DFT results

- clinoenstatite-type magnesium metagermanate(001) surface, 5.1-Å-thick slab: HSE06@PBE calculated smallest direct gap 4.718 eV; vs experiment: bulk MgGeO3 (Pbca): optical gap 5.68 eV (polycrystal, 295 K, diffuse reflectance)
- hexagonal tungsten disulfide (P63/mmc, no. 194): rev-vdW-DF2 calculated smallest direct gap 1.828 eV; vs experiment: smallest direct gap 1.97 eV (roughly, as the A exciton's energy, at an unstated temperature, by spectroscopic ellipsometry, on exfoliated multilayer flakes)
- Sb4S3Te3 (C2/m), (010) surface, 8.1 Å film: HSE06 calculated smallest direct gap 1.328 eV
- trigonal ordered Cd0.5Zn0.5Te (P3m1, no. 156): WC calculated smallest direct gap 0.604 eV
- monoclinic ordered Mg0.5Cd0.5I2 (C2/m, no. 12), 2D sheet, layer count 2: PBE0@PBE calculated smallest direct gap 4.202 eV
- chalcopyrite-type zinc silicon phosphide(110) surface, 17.2-Å-thick slab: HSE06@PBE calculated smallest direct gap 1.847 eV; vs experiment: bulk ZnSiP2 (I-42d): smallest direct gap 3.03 eV (80 K, thermoreflection)
- antifluorite magnesium silicide(110) surface, 8.9-Å-thick slab: PBE+D3(BJ) calculated smallest direct gap 0.511 eV; vs experiment: bulk Mg2Si (Fm-3m): smallest direct gap 2.17 eV (roughly, at 77 K, by reflectivity)
- zinc oxide(10-10) surface, 14.2-Å-thick slab: r2SCANh+D4 calculated smallest direct gap 2.044 eV; vs experiment: bulk ZnO (wurtzite, P63mc): band gap 3.2 eV
- rhombohedral lithium niobate(11-20) surface (R3c, no. 161), 10.3-Å-thick slab: HSE06@PBE calculated smallest direct gap 5.070 eV; vs experiment: bulk LiNbO3 (R3c): smallest direct gap 4.12 eV (optical absorption)
- 2H-WSSe, 2D sheet, 1-layer: vdW-DF-cx calculated smallest direct gap 1.831 eV; vs experiment: WSSe (alloy, P63/mmc): optical gap 1.77 eV (1 layer, micro-photoluminescence peak)
- HInO2 (Pmn21), (100) surface, 4.9 Å film: HSE06@PBE calculated smallest direct gap 3.077 eV; vs experiment: HInO2 (Pmn21): optical gap 3.7 eV (at an unstated temperature, by diffuse reflectance, on a powder)
- Pb2SSe (P4/nmm): PBEsol calculated smallest direct gap 0.159 eV; vs experiment: PbS0.5Se0.5 (alloy, Fm-3m): band gap 0.33 eV (300 K)
- HfO2 (P42/nmc), (100) surface, 3.6 Å film: HSE06@PBE calculated smallest direct gap 5.625 eV; vs experiment: bulk HfO2 (monoclinic, P21/c): smallest direct gap 5.61 eV (powder, 300 K, diffuse reflectance)
- trigonal SnGe2SeTe2 (P3m1, no. 156): r²SCAN calculated smallest direct gap 0.660 eV
- orthorhombic ordered Sn0.5Si0.25Ge0.25(110) surface (Imm2, no. 44), hydrogen-terminated film, 12.4 Å thick: HSE06 calculated smallest direct gap 1.140 eV
- orthorhombic ordered Si1.5Ge0.5C(110) surface (C2221, no. 20), 4.6-Å-thick slab: LDA (remark: doubtful: the gap is so narrow that the bands may be crossed or inverted) calculated smallest direct gap 0.119 eV
- trigonal ordered GaSe0.5S0.5 (P3m1, no. 156): GLLB-SC calculated smallest direct gap 2.253 eV
- aluminum nitride, film with its surfaces parallel to the (10-10) planes, ~14 Å thick, outermost Al replaced by In: PBE0@PBE calculated smallest direct gap 2.429 eV
- ZrS2 (P21/c): vdW-DF-cx calculated smallest direct gap 0.846 eV
- Hg3SeTe2 (P3m1), (11-20) surface, 9.1 Å film: PBE calculated smallest direct gap 0.686 eV
- 4H-gallium selenide, 2D sheet, 1-layer: PBE+D3(BJ) calculated smallest direct gap 2.164 eV; vs experiment: GaSe (P63mc): band gap 3.5 eV (film, 1 layer, 77 K, scanning tunnelling spectroscopy)
- InAlO3 (R3c), (11-20) surface, 5.2 Å film: PBE+D3 calculated smallest direct gap 1.501 eV
- rhombohedral RbScO2(11-20) surface (R-3m, no. 166), 4.8-Å-thick slab: PBE calculated smallest direct gap 1.987 eV
- monoclinic HPbOCl (C2/m, no. 12): LAK calculated smallest direct gap 3.542 eV